crystal, space group, case, theory, remark, magnetic moment [μB/atom], experiment
CrSBr, -, sheet, MS2, -, 1.00, -
monoclinic SnCoNa₂O₄, #7, -, r2SCAN meta-GGA, -, 0.38, -
hexagonal CoFe₂GdGe₂, #191, -, PBE+U, -, 0.83, -
cubic SnCoFeMn, #216, uniaxial strain ε = -1.5% along [110], DFT (PBEsol), -, 1.03, "unstrained SnCoFeMn (F-43m): saturation moment per atom = 1.025 μB (5 K, SQUID-VSM magnetometry)"
hexagonal AlTi, #187, -, AM05, doubtful, 0.00, -
Co2CuAl, P4/mmm, -, revTPSS, -, 0.34, -
antiperovskite SnCo₃C, #221, biaxially strained by -2.4% in the (001) plane, WC, -, 0.22, -
monoclinic CrI₂, #4, "+4.5% (010) biaxial strain, out-of-plane dimension fixed", r²SCAN+D3(BJ), -, 0.00, -
trigonal Re₂Se₃Te, #156, -, PBE+rVV10L, -, 0.08, -
orthorhombic Ni₂PtFe, #51, uniaxial strain ε = -2.4% along [100], RPBE, -, 1.19, -
perovskite MnRbF₃, #221, -, PBEsol+U, -, 0.00, -
Ag2KVF6, Fm-3m, -, DFT (PBE), -, 0.16, -
trigonal SnVSe₄, #156, -, DFT-LDA, -, 0.18, -
rhombohedral FeCuC₂O₆, #148, "-2.25% (0001) biaxial strain, out-of-plane dimension fixed", PBE+D2, -, 0.50, -
cubic NbCrN₂, #227, -, AM05, -, 0.53, -
orthorhombic Ru₂SrBaO₆, #44, -, DFT (PBEsol), -, 0.33, -
PbRuO3, I4/mcm, -, r2SCAN meta-GGA, -, 0.38, -
Re2MnO6, P42/mnm, -, r2SCAN meta-GGA, -, 0.35, -
tetragonal Mn₂HfSr₃O₉, #123, -, DFT-LDA, not the ground state, 0.40, -
Ni2Te3O8, C2/c, -, PBE+U, -, 0.00, -
tetragonal Cu₃Pt₂Co₃, #115, uniaxial strain ε = +1.5% along [001], DFT (PBEsol), -, 0.75, -
Cd4Cr2O7, P63/mmc, -, r2SCAN meta-GGA, -, 0.46, -
tetragonal MnF₂, #136, cell parameters taken from NiF₂, DFT (PBEsol), -, 0.00, -
tetragonal NiCo₂Ti, #123, cell parameters taken from FeCo₂Ni, LAK, doubtful, 0.45, -